First-principles data

* Hf5ZrN5 (space group C2/m): DFT-r2SCAN mean atomic volume 12.7 Å^3/atom
* Sr<sub>12</sub>GdBi<sub>10</sub>Cu<sub>12</sub>ScS<sub>36</sub> (space group Pm): DFT-HSE06 theoretical bandgap 1.98 eV
* Zr14O3N13 (space group Pm), (001) surface: DFT-r2SCAN surface energy per unit area 0.07 J m⁻²
* barium tungsten rhenium nitride (BaW<sub>3</sub>ReN<sub>5</sub>) (space group P4mm), (001) facet: r2SCAN+rVV10 surface energy per unit area 1.38 J m⁻²
* CsLi<sub>3</sub>Si<sub>4</sub>O<sub>10</sub> (space group C2/m): r2SCAN+rVV10 G-modulus 38 GPa, Young's modulus of elasticity 96 GPa
* CsSr3Nb8O16 (space group P-1): DFT-r2SCAN theoretical bandgap 0.00 eV
* scandium(III) sulfide (space group P2<sub>1</sub>/m): r2SCAN+rVV10 G-modulus 42 GPa, Young's modulus of elasticity 104 GPa
* Cr2Zr2SiO12 (space group C2/c): DFT-r2SCAN density 2.88 g/cm^3, energy relative to the most stable decomposition products 31 meV per atom, cohesive energy per atom 6.00 eV atom⁻¹
* skutterudite Co<sub>2</sub>Ge<sub>3</sub>S<sub>3</sub>, neutral vacancy on the sulfur sublattice: DFT-r2SCAN change in total supercell magnetisation on introducing a vacancy 0.00 Bohr magnetons
* Si<sub>4</sub>O<sub>5</sub>(PO<sub>4</sub>)<sub>2</sub> (space group P1): r2SCAN+rVV10 ΔE<sub>f</sub> -2.76 eV atom⁻¹
* BaSrMgMoO<sub>6</sub> (space group F-43m): DFT-r2SCAN bulk modulus B<sub>0</sub> 139 GPa
* tantalum iridium germanide (TaIrGe) (space group F-43m): BEEF-vdW theoretical bandgap 0.96 eV; vs measured: band gap 1.64 eV (cubic half-Heusler (LiAlSi-type), ceramic, 300 K, UV-vis diffuse reflectance)